## CoP2O6 (space group C2/c), (110) surface
r2SCAN+U+rVV10 results
surface formation energy: 1.0 J m-2

## Sr2CrWO6 (space group C2/m), (010) face
r2SCAN+U results
adsorption energy for CO bound to a cationic metal or metalloid centre: -1.22 eV

## Sr2Ag2Al (space group Immm), (100) face
r2SCAN results
Ead (intact NH3, r2SCAN): -0.71 eV

## CsZnInSe3 (space group Cmcm)
an optimally tuned hybrid (PBE-based, with a spin-orbit correction) results
calculated Eg^dir − Eg (optimally tuned hybrid): 0.01 eV

## LaN (space group I4mm)
r2SCAN results
compression modulus: 117 GPa
observed: LaN (Fm-3m): bulk modulus = 135.5 GPa (powder, high-pressure XRD)

## Ca3LaIr (space group C2/m)
r2SCAN results
volume per atom: 35 Å³/atom

## MgBe2Te3 (space group Cc)
r2SCAN+rVV10 results
hydrogenic donor binding energy: 81.4 meV
effective Bohr radius of a hydrogenic donor: 10.7 Å
static dielectric constant for point-charge screening: 8.2

## Cu16Mg7VO32 (space group Cm)
r2SCAN+U results
theoretical density: 4.65 g/cm^3
E_hull (compound itself excluded from the hull): 133 meV/atom
total density of states (TDOS) at EF: 0.11 per eV per atom

## Hf2TiN3 (space group I4/mmm), Va(N)^{0} defect, in the nitrogen-rich limit
r2SCAN results
E_f: 3.4 eV

## pyrochlore gadolinium ruthenate, Li(i) defect
r2SCAN results
relaxation volume Ω_rel of an interstitial lithium atom: 5.6 Å3
net spin moment change of the simulation cell after inserting one lithium atom: 0.00 Bohr magnetons

## Pt2Te (space group P63/mmc)
r2SCAN+rVV10 results
compression modulus: 171 GPa

## Pd2Sb3Te (space group P-3m1)
r2SCAN+rVV10 results
theoretical density: 8.27 g/cm^3
E_hull (compound itself excluded from the hull): 108 meV/atom
cohesion energy: 3.56 eV per atom
total density of states (TDOS) at EF: 0.48 per eV per atom

## diniobium pentoxide (space group C2/m), (001) face
r2SCAN results
remark: may be polar
surface formation energy: 1.3 J m-2

## ZrTaC2 (space group I41/amd)
r2SCAN+rVV10 results
formation energy per atom: -0.9 eV per atom

## monazite-type bismuth orthoarsenate, Va(O)^{0} defect, in the oxygen-rich limit
r2SCAN results
E_f: 2.0 eV

## FeCo4 (space group I4/m), pH: 7
a Pourbaix diagram (r2SCAN, with tabulated energies of ions and oxides) results
aqueous decomposition free energy ΔG_pbx at 1.23 V and pH 7: 2.91 eV per atom
fraction of non-O, non-H atoms dissolved or released as gas at pH 7 and 1.23 V: 0.00 %
V(O-containing solid products)/V(parent) at pH 7, E = 1.23 V: 2.6